Computed values

According to CHGNet 0.3.0+D3(BJ) (machine-learned potential), a 2D sheet of MoTe$_2$ (molybdenum ditelluride) (uniaxial ΔL/L$_0$ = +0.8% along the in-plane direction orthogonal to a shortest lattice vector) has an energy relative to the unstrained cell of 0.390 meV/atom and a uniaxial stress, positive in tension of 0.466 N/m.

Experiment gives unstrained WO3 (phase not stated) a band gap of 2.7 eV (indirect, approximate). According to PBE0@PBE, α-tungsten(VI) oxide (P4/nmm) ((100) in-plane biaxial strain of -0.5%) has a calculated band gap of 2.8 eV.

At the PET-OMAD-S (machine-learned potential) level, Ga$_4$In$_3$Sb$_7$ (R3m) shows a volume of 31 Å³/atom.

According to PET-OMAD-S (machine-learned potential), Sn3STe2 (P-3m1) (P-3m1 order with 17% unlike pairs) has a formation energy of -0.3 eV/atom.

At the PBEsol level, MgSnSe2 (Pmn21) (remark: doubtful: the cell's symmetry or starting geometry may have kept it from a lower structure) shows a formation energy of -0.7 eV/atom.

At the PBEsol level, Ru2PtCuAl2 (P-4m2) (on the lattice of Co2PtCuAl2) shows a mean distance to the nearest neighbour of 2.424 Å and a mean distance from the Ru site to its 10 nearest neighbours of 2.684 Å.

According to GW (G0W0 from PBE), AlBN$_2$ (P3m1) ((0001) in-plane biaxial strain of -2%) has a calculated band gap of 5.0 eV.

According to PBE, TaMoTe$_4$ (P$\bar{6}$m2) (remark: doubtful: it includes the strain energy of another functional's geometry) has a formation energy of -0.3 eV/atom.

According to PBEsol, ordered Ga$_{0.5}$Al$_{1.5}$O$_3$ (R3) has a lattice constant a of 4.832 Å, a lattice constant c of 13.12 Å, a density of 4.631 g/cm³, a mean distance to the nearest neighbour of 1.873 Å, a shortest distance from O to its first shell of neighbours of 1.867 Å and a longest distance from O to its first shell of neighbours of 2.094 Å.

At the MACE-MPA-0 (machine-learned potential) level, ScAu2CrO4 (P-3m1) shows an elastic constant C44 of 30.25 GPa, a Poisson's ratio (Hill average) of 0.340, a longitudinal speed of sound in a polycrystal of 4.711 km/s, a transverse speed of sound in a polycrystal of 2.322 km/s and an elastic Debye temperature of 326.7 K.

According to PBE+D3(BJ), Bi2Sr2MgCu2O8 (I4/mmm) has a volume of 14 Å³/atom.

Measurements on InN (P63mc) find a bulk modulus of 140 GPa (wurtzite, 300 K, adiabatic, derived from measured elastic constants). According to PBE, w-indium(III) nitride has a bulk modulus of 122 GPa.

Measurements on unstrained LaAlO3 (perovskite) find a band gap of 5.6 eV (d-state bandgap). At the HSE06 level, cubic LAO ((001) in-plane biaxial strain of +2.25%) shows a calculated band gap of 4.5 eV.

At the RPBE+D3 level, Al$_2$NP (P3m1) ((0001) in-plane biaxial strain of +1%) shows a lowest optical phonon at the zone centre (negative if imaginary) of 143.2 cm⁻¹.

At the SevenNet-l3i5 (machine-learned potential) level, FeCa$_2$I$_6$ (Fm$\bar{3}$m) (remark: without LO-TO splitting) shows a highest zone-center phonon frequency of 171 cm-1.

According to LDA, Mo$_3$TaS$_8$ (P$\bar{6}$m2) (remark: doubtful: it includes the strain energy of another functional's geometry) has a formation energy of -1.1 eV/atom.

At the PBEsol level, ordered Ga$_{0.75}$In$_{0.25}$As (P$\bar{4}$3m) shows a density of 5.388 g/cm³, a mean distance to the nearest neighbour of 2.485 Å, a lattice constant a of 5.771 Å and a mean distance from the As site to its 4 nearest neighbours of 2.500 Å.

At the r2SCAN level, HfSr$_2$SiO$_6$ (Fm$\bar{3}$m) shows a lowest optical phonon at the zone centre (negative if imaginary) of 98.11 cm⁻¹, a mean electronic relative permittivity of 3.932, a long-wavelength refractive index (mean over directions) of 1.983 and a birefringence (extraordinary less ordinary index) of 0.000.

According to MACE-MPA-0 (machine-learned potential), GaAl2N3 (Cmc21) (-2.4% biaxial strain in the (001) plane, other dimensions held) has an energy relative to the unstrained cell of 19.44 meV/atom and a mean in-plane stress, positive in tension of -12.51 GPa.

According to PBEsol+D3, CdCsI$_2$Br (Pmmm) has a lowest optical phonon at the zone centre (negative if imaginary) of 26.85 cm⁻¹.

When CuF2 (P21/c) is measured, the volume is 11.45 Å³/atom (diffraction). According to r²SCAN+rVV10, CuF$_2$ (cupric fluoride) (Pbca) has a volume of 11 Å³/atom.

According to PBE+D3(BJ), TaScCl$_8$ (P2) has a calculated band gap of 2.1 eV.

According to vdW-DF-C09, C49 titanium disilicide ((010) in-plane biaxial strain of +0.5%) has a density of states within about 0.2 eV of the Fermi level of 0.272 states/eV per atom.

At the optB88-vdW level, Zn2SSe (Ima2) shows a formation energy of -0.9 eV/atom.